First-principles data

Calculations on Hf3NbN4 (No. 12) (-2.4% (010) biaxial strain) with DFT (PBEsol) yield a lattice constant a of 10.20 Å, a lattice constant b of 3.210 Å, a lattice constant c of 5.384 Å, a density of 13.12 g/cm³, a mean distance to the nearest neighbour of 2.174 Å and a shortest distance from N to its first shell of neighbours of 2.154 Å.
Calculations on PbSi2S (No. 8) with rev-vdW-DF2 yield a lattice constant a of 17.09 Å, a lattice constant b of 3.418 Å, a lattice constant c of 11.51 Å, a density of 4.960 g/cm³, a mean distance to the nearest neighbour of 2.396 Å and a β of the conventional cell of 118.0 °.
With DFT (PBEsol), we obtain for InGaAl2O6 (No. 8) (-0.75% (010) biaxial strain) a lattice constant a of 12.23 Å, a lattice constant b of 3.083 Å, a lattice constant c of 5.850 Å, a density of 5.176 g/cm³, a mean distance to the nearest neighbour of 1.844 Å and a shortest distance from Al to its first shell of neighbours of 1.762 Å.
Calculations on Zr2TaNbN4 (No. 187) (+1.5% (11-20) biaxial strain) with DFT (PBE) yield a lattice constant a of 3.096 Å, a lattice constant c of 11.32 Å, a density of 9.164 g/cm³, a mean distance to the nearest neighbour of 2.242 Å, a shortest distance from Nb to its first shell of neighbours of 2.224 Å and a longest distance from Nb to its first shell of neighbours of 2.248 Å.
Calculations on a 2D form of ordered Hf0.5Zr0.5Se5 with DFT-LDA yield a lattice constant a of 3.638 Å, a lattice constant b of 12.11 Å, a mean distance to the nearest neighbour of 2.533 Å, a height between the outermost atoms of 5.028 Å, a shortest distance from Hf to its first shell of neighbours of 2.673 Å and a longest distance from Hf to its first shell of neighbours of 2.701 Å.
Calculations on Y2ScIn3N6 (No. 5) (under uniaxial strain of +1.6% in the [001] direction) with r2SCAN meta-GGA yield a lattice constant a of 5.829 Å, a lattice constant b of 9.882 Å, a lattice constant c of 5.915 Å, a density of 6.786 g/cm³, a mean distance to the nearest neighbour of 2.313 Å and a shortest distance from N to its first shell of neighbours of 2.280 Å.
Calculations on Cd5Zn2SSe6 (No. 160) (+3% (10-10) biaxial strain) with DFT (PBEsol) yield a lattice constant a of 4.112 Å, a lattice constant c of 74.30 Å, a density of 5.335 g/cm³, a mean distance to the nearest neighbour of 2.548 Å, a shortest distance from S to its first shell of neighbours of 2.549 Å and a longest distance from S to its first shell of neighbours of 2.570 Å.
Experimentally, unstrained BaSe (B1, Fm-3m) has a density of 5.02 g/cm³. Experimentally, unstrained BaSe (Fm-3m) has a = 6.59 Å (powder, X-ray diffraction). Calculations on rock-salt BaSe (Fm-3m) (+3.6% uniaxial strain along [111]) with DFT (PBEsol) yield a lattice constant a of 6.579 Å, a density of 5.053 g/cm³, a mean distance to the nearest neighbour of 3.289 Å, a shortest distance from Ba to its first shell of neighbours of 3.289 Å, a longest distance from Ba to its first shell of neighbours of 3.289 Å and a mean transverse strain of -1.142 %.
Calculations on ScGe2InTe5 (No. 156) with rVV10 yield a lattice constant a of 4.278 Å, a lattice constant c of 17.20 Å, a density of 5.741 g/cm³, a mean distance to the nearest neighbour of 2.947 Å, a shortest distance from Ge to its first shell of neighbours of 2.964 Å and a longest distance from Ge to its first shell of neighbours of 3.138 Å.
Calculations on Co2AgPd (No. 187) with DFT (PBE) yield a lattice constant a of 2.700 Å, a lattice constant c of 26.53 Å, a density of 9.876 g/cm³, a mean distance to the nearest neighbour of 2.659 Å, a shortest distance from Pd to its first shell of neighbours of 2.625 Å and a longest distance from Pd to its first shell of neighbours of 2.700 Å.
As measured, Mo2CB (Cmcm) has a density of 8.74 g/cm³ (from unit cell). Calculations on Mo2CB (No. 166) with r2SCAN meta-GGA yield a lattice constant a of 3.137 Å, a lattice constant c of 15.23 Å, a density of 8.244 g/cm³ and a mean distance to the nearest neighbour of 2.180 Å.
With rev-vdW-DF2, we obtain for Sn2Ge2Se3Te (Pm) a lattice constant a of 4.631 Å, a lattice constant b of 4.088 Å, a lattice constant c of 11.40 Å, a density of 5.747 g/cm³, a mean distance to the nearest neighbour of 2.687 Å and a β of the conventional cell of 90.06 °.
Calculations on ordered WSe0.5Te1.5 (No. 156) with PBE+D3(BJ) yield a lattice constant a of 3.442 Å, a lattice constant c of 13.50 Å, a density of 9.945 g/cm³ and a mean distance to the nearest neighbour of 2.665 Å.
In the lab, unstrained NaInSe2 (R-3m) shows a = 3.972, c = 20.89 Å (powder, X-ray diffraction). Calculations on NaInSe2 (No. 166) (under uniaxial strain of +2.4% in the [1-100] direction) with DFT (PBEsol) yield a lattice constant a of 4.038 Å, a lattice constant c of 20.77 Å, a density of 5.101 g/cm³, a mean distance to the nearest neighbour of 2.820 Å, a shortest distance from Na to its first shell of neighbours of 3.012 Å and a longest distance from Na to its first shell of neighbours of 3.023 Å.
With DFT (PBE), we obtain for ordered In0.5Ga1.5O3 (No. 8) (under uniaxial strain of -1% in the [001] direction) a lattice constant a of 12.65 Å, a lattice constant b of 3.163 Å, a lattice constant c of 6.086 Å, a density of 5.908 g/cm³, a mean distance to the nearest neighbour of 1.933 Å and a shortest distance from In to its first shell of neighbours of 2.018 Å.
Calculations on SnSiMoO6 (No. 146) with rev-vdW-DF2 yield a lattice constant a of 5.072 Å, a lattice constant c of 13.85 Å, a density of 5.468 g/cm³ and a mean distance to the nearest neighbour of 1.858 Å.